Computed values

PBEsol predicts that Ga$_{2}$Al$_{3}$P$_{2}$Bi$_{3}$ in R3m has a V/N of 26.8 Å³ per atom.
r²SCAN gives BeOsGe in I4mm a V/N of 12.1 Å³ per atom.
PBEsol predicts that Ta$_{4}$ZrNb in P2/m has a V/N of 18.3 Å³ per atom.
CHGNet 0.3.0+D3(BJ) (machine-learned potential) predicts that SC16 GaAs in Pa$\bar{3}$ has a V/N of 20.6 Å³ per atom. As measured, GaAs (F-43m) has a volume of 22.59 Å³/atom (diffraction).